Calculated properties

| Crystal | Space group | System | Method | Remark | Result | experiment |
|---|---|---|---|---|---|---|
| Cd8SSe7 | P3m1 | Zn_Cd center (site 7 of 8), 1 in every 24 substituted | HSE06 | - | calculated width of the largest electronic gap close to E_F 1.578 eV; calculated energy of the lowest unoccupied state relative to the highest occupied state 1.578 eV | - |
| (100) Ni3Fe2Mn surface | P4/nmm | 10.4 Å thick layer | MEAM (force field) | - | surface energy σ 2.0 J/m2 | - |
| CdHg2SeTe2 | Cmc21 | (100) surface, 13.5 Å film | r2SCAN | - | valence band maximum below the vacuum level 5.5 eV | - |
| Pt3Ti2ZrSi3 | P3m1 | Al_Si center (site 1 of 3), 1 in every 12 substituted | PBEsol | - | ΔE_sub 0.8 eV | - |
| GaInHf4 | P4/mcc | In_i^0 center, 24 atoms/cell | r2SCAN | - | maximum change in position of a host atom 0.730 angstrom | - |
| GaIn2P2As | Cm | Pb_In center (next to 1 As and 3 P), 1 in every 12 substituted | r²SCAN+rVV10 | doubtful | total magnetization of the cell 0.223 μB; maximum local spin moment 0.029 μB | - |
| scheelite VScO4 | - | Pd_V center, 1 in every 4 substituted | HSE12s | - | calculated width of the largest electronic gap close to E_F 1.752 eV; calculated energy of the lowest unoccupied state relative to the highest occupied state 0.939 eV; total magnetization of the cell 1 μB; maximum local spin moment 0.296 μB | undoped VScO4 (I41/amd): optical gap 3.49 eV (77 K, lowest band of the luminescence excitation spectrum) |
| Ga2AlB5N8 | Pm | neutral Li interstitial, 32-atom cell, from the pure elements | PBEsol | - | ΔE_f 3.0 eV | - |
| MnCa2I6 | R-3 | sheet, 2-layer slab | PBEsol+DMFT | - | largest persistent d-electron local moment in the paramagnet 4.875 μB; highest instantaneous on-site magnetic moment of the d electrons 4.887 μB | - |
| BiZrSc | I4/mmm | Bi_i^0 center, 30-atom cell, μ_i = μ_i(pure element) | HSE06 | doubtful: it includes the strain energy of another functional's geometry | ΔE_f 2.5 eV | - |
| PdLa3 | Pnma | - | PBEsol | - | θ_D^el 158.1 K | - |
| antiperovskite InSc3N | Pm-3m | Sr_In center, 1 in every 8 substituted | PBEsol | - | ΔE_sub 5.9 eV | - |
| CuBSSe | Cc | - | PBEsol | - | electron effective mass m* 0.43 m_e | - |
| VWS3Se | P3m1 | v_V^0 center (next to 3 S and 3 Se), 36 atoms/cell | vdW-DF | - | maximum local spin moment 0.846 μB | - |
| V4MgO10 | Amm2 | Ti_V center (9-fold site), 1 in every 12 substituted | PBEsol | - | ΔE_sub -1.9 eV | - |
| BaMg2S3 | Immm | - | r²SCAN+D3(BJ) | - | calculated band gap 2.4 eV | - |